First-principles data

| crystal | symmetry | case | measured | theory | remark | result |
|---|---|---|---|---|---|---|
| monoclinic Hf$_3$Ti$_2$S$_2$Se$_8$ | #12 | neutral S$_{\mathrm{Se}}$ (site 3 of 4), simulation box of 45 atoms | - | HSE06+D3(BJ) | - | computed width of the largest electronic gap close to E$_F$ 0.758 eV; computed ε(lowest unoccupied) − ε(highest occupied) 0.758 eV |
| ilmenite-type ZnSnO$_3$ | - | Fe$_{\mathrm{Sn}}$, substitution level 1/8 | undoped ZnSnO3 (R-3): optical gap = 3.7 eV (at an unstated temperature, by optical absorption) | M08-SO | doubtful: the run may have ended in a false, metastable or unconverged electronic or spin state | computed width of the largest electronic gap close to E$_F$ 5.338 eV; computed ε(lowest unoccupied) − ε(highest occupied) 5.338 eV; net μ$_{spin}$ per cell 2 Bohr magnetons; largest single-site spin moment (m$_{max}$) 2.678 Bohr magnetons |
| delafossite CuInO$_2$ | #166 | - | - | r²SCAN | - | computed width of the largest electronic gap close to E$_F$ 0.671 eV; computed ε(lowest unoccupied) − ε(highest occupied) 0.671 eV |
| RbIrTe2 | R-3m | - | - | SOGGA | - | computed width of the largest electronic gap close to E$_F$ 0.770 eV; computed ε(lowest unoccupied) − ε(highest occupied) 0.770 eV |
| CsBeCl3 | C2/m | - | - | HSE06 | - | computed width of the largest electronic gap close to E$_F$ 6.997 eV; computed ε(lowest unoccupied) − ε(highest occupied) 6.997 eV |
| LiBr | F-43m | I substituting for Br, 1 in 27 | undoped LiBr (rock salt, Fm-3m): band gap = 7.6 eV (mostly low-temperature values) | r²SCAN | - | computed width of the largest electronic gap close to E$_F$ 5.298 eV; computed ε(lowest unoccupied) − ε(highest occupied) 5.298 eV |
| rhombohedral Zn$_2$CrAl$_3$O$_8$ | #166 | Mn$_{\mathrm{Cr}}$, substitution level 1/4 | - | HSE06 | - | computed width of the largest electronic gap close to E$_F$ 2.818 eV; computed ε(lowest unoccupied) − ε(highest occupied) 2.818 eV; net μ$_{spin}$ per cell 13 Bohr magnetons; largest single-site spin moment (m$_{max}$) 3.518 Bohr magnetons |
| orthorhombic Pb$_5$S$_3$Se$_2$ | #69 | P$_{\mathrm{S}}$ (site 1 of 2), substitution level 1/9 | - | HSE06 | - | computed width of the largest electronic gap close to E$_F$ 0.581 eV; computed ε(lowest unoccupied) − ε(highest occupied) 0.000 eV |
| monoclinic CaAl$_2$O$_4$ | #11 | Zr$_{\mathrm{Al}}$ (site 2 of 2), substitution level 1/8 | - | HSE06 | - | computed width of the largest electronic gap close to E$_F$ 4.958 eV; computed ε(lowest unoccupied) − ε(highest occupied) 1.166 eV; net μ$_{spin}$ per cell 1 Bohr magnetons |
| MgZn7S5Se3 | Cm | neutral Zn vacancy (site 1 of 7), 32-atom cell | - | r²SCAN | doubtful: the moment doesn't fit the electron count, so bands are partly filled on this k-mesh | computed width of the largest electronic gap close to E$_F$ 2.173 eV; computed ε(lowest unoccupied) − ε(highest occupied) 0.000 eV |
| triclinic HfI$_4$ | #2 | neutral V$_{\mathrm{Hf}}$, simulation box of 30 atoms | - | DD-r2SCANH | - | computed width of the largest electronic gap close to E$_F$ 1.767 eV; computed ε(lowest unoccupied) − ε(highest occupied) 1.767 eV |
| TiGeTe$_4$ | - | two-dimensional (2D) nanosheet | - | HSE06 | - | computed width of the largest electronic gap close to E$_F$ 1.065 eV; computed ε(lowest unoccupied) − ε(highest occupied) 1.065 eV |
| tetragonal Zn$_2$PBr | #122 | Si$_{\mathrm{P}}$, substitution level 1/10 | - | DD-r2SCANH | - | computed width of the largest electronic gap close to E$_F$ 2.149 eV; computed ε(lowest unoccupied) − ε(highest occupied) 0.000 eV; net μ$_{spin}$ per cell 1 Bohr magnetons; largest single-site spin moment (m$_{max}$) 0.242 Bohr magnetons |
| tetragonal Sr$_3$Sc$_2$Cu$_2$O$_5$Se$_2$ | #139 | neutral V$_{\mathrm{O}}$ (4-fold site), simulation box of 28 atoms | undoped Sr3Sc2Cu2O5Se2 (I4/mmm): band gap = 2.9 eV | B3PW91 | - | computed width of the largest electronic gap close to E$_F$ 1.511 eV; computed ε(lowest unoccupied) − ε(highest occupied) 1.511 eV |
| monoclinic LaSe$_2$ | #12 | neutral Cu$_{\mathrm{i}}$, simulation box of 24 atoms | LaSe2 (P21/c): band gap = 1.06 eV (film, optical transmission) | optB88-vdW+U | - | computed width of the largest electronic gap close to E$_F$ 0.809 eV; computed ε(lowest unoccupied) − ε(highest occupied) 0.000 eV |
| Si5GeSn4 | I-4m2 | - | - | GW (G0W0@r2SCAN) | - | computed width of the largest electronic gap close to E$_F$ 0.707 eV; computed ε(lowest unoccupied) − ε(highest occupied) 0.707 eV |